{"compound": "Y3GaAs4", "space_group": "P3m1, #156", "system": "at p = 8 GPa", "method": "PBE", "average volume per atom [Å3/atom]": 26.2}
{"compound": "SiGe3", "space_group": "P-4m2, #115", "system": "biaxially strained by -3% in the (001) plane", "method": "GW (G₀W₀@PBE)", "calculated energy band gap [eV]": 0.49}
{"compound": "MgHfO3", "space_group": "Cm, #8", "method": "PBE", "formation energy [eV atom⁻¹]": -3.06}
{"compound": "Mg3SnGe2Si2N8", "space_group": "P1, #1", "method": "r²SCAN", "calculated energy band gap [eV]": 2.19}
{"compound": "AuBiCl4", "space_group": "Cmmm, #65", "system": "at p = 6 GPa", "method": "revPBE+D3(BJ)", "average volume per atom [Å3/atom]": 25.0}
{"compound": "HgTe", "space_group": "F-43m, #216", "method": "PBEsol", "average volume per atom [Å3/atom]": 34.6, "observed": "volume 34.01 Å³/atom (diffraction)"}
{"compound": "KYS2", "space_group": "R-3m, #166", "system": "uniaxial strain ε = -1.5% along [1-100]", "method": "PBE", "lattice parameter c [Å]": 22.17, "D_calc [g/cm^3]": 3.071, "mean NN distance [Å]": 2.864, "smallest first-neighbour distance of potassium [Å]": 3.197, "longest K–neighbour distance in the first coordination sphere [Å]": 3.206, "average Poisson strain [%]": 0.368, "observed": "unstrained KYS2 (α-NaFeO2 type, R-3m): a = 4.022, c = 21.85 Å"}
{"compound": "InAl2As3", "space_group": "C222, #21", "system": "uniaxial strain ε = +0.8% along [010]", "method": "r²SCAN", "calculated energy band gap [eV]": 1.63}
{"compound": "HfZrTi2O8", "space_group": "P422", "method": "PBE", "average volume per atom [Å3/atom]": 10.7}
{"compound": "BN", "system": "two-dimensional structure", "method": "r²SCAN", "remark": "without LO-TO splitting", "highest optical phonon frequency at Γ [1/cm]": 1371}
{"compound": "Mg2ZnS2Se", "space_group": "Cm, #8", "method": "PET-MAD-S 1.6 (machine-learned potential)", "Hill shear modulus [GPa]": 23.50, "isotropic Young's modulus in the Voigt–Reuss–Hill (VRH) scheme [GPa]": 62.29, "νH": 0.325, "polycrystalline longitudinal sound velocity [km/s]": 5.382, "vt (polycrystal) [km/s]": 2.738, "elastic Debye temperature θD [K]": 322.6}
{"compound": "CoCu5Sn6", "space_group": "R-3, #148", "system": "biaxially strained by -3% in the (0001) plane", "method": "SevenNet-l3i5 (machine-learned potential)", "average volume per atom [Å3/atom]": 18.3}